Simulation summary

| Crystal | Space group | Case | Method | Remark | ω_max(Γ) [cm-1] | measured |
|---|---|---|---|---|---|---|
| ZrTiO4 | I-4m2 | -1% biaxial strain in the (001) plane | rigid-ion Morse (force field) | without LO-TO splitting | 979 | unstrained ZrTiO4 (alloy, Pbcn): highest zone-centre phonon 799 cm⁻¹ (Raman spectroscopy) |
| PbCu₂ | I4/mmm | - | EAM (force field) | without LO-TO splitting | 179 | - |
| S | P3121 | +1.6% biaxial strain in the (11-20) plane | PBE+D4 | without LO-TO splitting | 455 | unstrained S (orthorhombic S8, Fddd): highest zone-centre phonon 470 cm⁻¹ (powder, Raman) |
| Ba2ZrSnO6 | Fm-3m | +3.6% shear strain between [001] and [110] | DFT-PBEsol | without LO-TO splitting | 770 | - |
| Al2PAs | R3m | - | DFT-PBEsol | without LO-TO splitting | 439 | - |
| ZrSi | Cmmm | - | MACE-MPA-0 (machine-learned potential) | without LO-TO splitting | 310 | - |
| WZ InP | - | - | PET-OMat-S (machine-learned potential) | without LO-TO splitting | 313 | InP (zinc blende, F-43m): highest zone-centre phonon 305 cm⁻¹ (single crystal, 300 K, Raman scattering) |
| Cd₂Zn₂S₃Se | Cm | - | Stillinger-Weber (force field) | without LO-TO splitting | 432 | - |
| rock-salt PbTe | - | uniaxial strain ε = -1.2% along [001] | GFN1-xTB (tight binding) | without LO-TO splitting | 48 | unstrained PbTe (Fm-3m): highest zone-centre phonon 31.7 cm⁻¹ (a transverse optical mode, at 300 K) |
| SrInAlO₄ | R3m | - | MACE-MPA-0 (machine-learned potential) | without LO-TO splitting | 687 | - |
| CuFePt₂F₁₂ | P1̄ | - | PET-OMat-S (machine-learned potential) | without LO-TO splitting | 557 | - |
| W₂MoVS₈ | Pmm2 | - | GFN1-xTB (tight binding) | without LO-TO splitting | 435 | - |
| LaSO | Cmce | - | DFT-PBEsol | without LO-TO splitting | 502 | highest zone-centre phonon 498 cm⁻¹ (powder, Raman) |
| ordered Cd₀.₃₇₅Hg₀.₆₂₅S | P3m1 | - | Stillinger-Weber (force field) | without LO-TO splitting | 375 | - |
| w-BN | - | +1% isotropic strain within the (101̄0) plane | GFN1-xTB (tight binding) | without LO-TO splitting | 1023 | unstrained BN (hexagonal, AA' stacking, P63/mmc): highest zone-centre phonon 1366 cm⁻¹ (Raman spectroscopy) |
| ordered GaSe₀.₅S₀.₅ | P6₃mc | - | PBE+D3(BJ) | without LO-TO splitting | 335 | GaSe0.5S0.5 (alloy, layered hexagonal, P63/mmc): highest zone-centre phonon 340 cm⁻¹ (Raman spectroscopy) |
| RbCd₄P₃ | R3̄m | - | PET-OMat-S (machine-learned potential) | without LO-TO splitting | 259 | - |
| tetragonal WSi₂ | I4/mmm | uniaxial strain ε = -0.75% along [100] | optB88-vdW | without LO-TO splitting | 423 | WSi2 (I4/mmm): highest zone-centre phonon 450 cm⁻¹ (film, Raman scattering) |
| Mg₂MoB₆ | P6/mmm | - | PET-OMat-S (machine-learned potential) | without LO-TO splitting | 836 | - |
| ordered Mg₀.₅Zn₀.₅O | P3m1 | at 10 GPa | DFT-PBEsol | without LO-TO splitting | 604 | - |
| Ag₃Bi₂ | P3̄m1 | - | PET-OMAD-S (machine-learned potential) | without LO-TO splitting | 142 | - |
| TaNb₂AsO₁₀ | Pm | - | MACE-MPA-0 (machine-learned potential) | without LO-TO splitting | 849 | - |
| ScNbH2 | Pmmm | +2.4% uniaxial strain along [100] | MACE-MPA-0 (machine-learned potential) | without LO-TO splitting | 1349 | - |
| anatase HfO₂ | I4₁/amd | - | rev-vdW-DF2 | without LO-TO splitting | 649 | HfO2 (monoclinic, P21/c): highest zone-centre phonon 774 cm⁻¹ (highest Raman-active mode, Raman spectroscopy) |